DFT results

Compound  Symmetry  Case  Theory  Remark  Top optical phonon [cm⁻¹]  observed
TiSTe  P6_3mc  -  rev-vdW-DF2  without LO-TO splitting  346  -
PNS  P3_2  -  r²SCAN  without LO-TO splitting  1210  -
rock-salt ScS  Fm-3m  +1.2% uniaxial strain along [110]  HSEsol  without LO-TO splitting  344  -
CdZn6S7  R3m  -  PET-OMAD-S (machine-learned potential)  without LO-TO splitting  349  -
SiC  P42/mnm  -1% uniaxial strain along [100]  PBEsol  without LO-TO splitting  908  unstrained SiC (3-layer polytype, F-43m): highest zone-centre phonon 795 cm⁻¹ (Raman)
MgY2O4  Fd-3m  -  r²SCAN  without LO-TO splitting  554  -
La2TaNbSe8  C2  lattice parameters set to Lu2TaNbSe8 values  r²SCAN  without LO-TO splitting  295  -
V4Pt  C2/m  -  HSE06  without LO-TO splitting  309  -
V6Pd2CuAu  Amm2  -3% uniaxial strain along [001], other dimensions held  SevenNet-0 (machine-learned potential)  without LO-TO splitting  332  -
LiICl2  R-3m  -  PET-OMat-S (machine-learned potential)  without LO-TO splitting  497  -
LaFBr2  P6_3/mmc  uniaxial strain ∥ [11-20]: +0.75%  r²SCAN+D3(BJ)  without LO-TO splitting  308  -
wurtzite indium phosphide  -  -  PBEsol  without LO-TO splitting  326  InP (zinc blende (B3), F-43m): highest zone-centre phonon 306.9 cm⁻¹ (confocal micro-Raman)
LaHS2  P2_1/m  uniaxial strain ∥ [100]: -1%  HSE06  without LO-TO splitting  2707  -
ZrMo4VN6  R3  -  PET-OMat-S (machine-learned potential)  without LO-TO splitting  603  -
In3GaS4  R3m  -  rVV10  without LO-TO splitting  293  -
Hf6O  P-31m  -  PET-OMAD-S (machine-learned potential)  without LO-TO splitting  395  -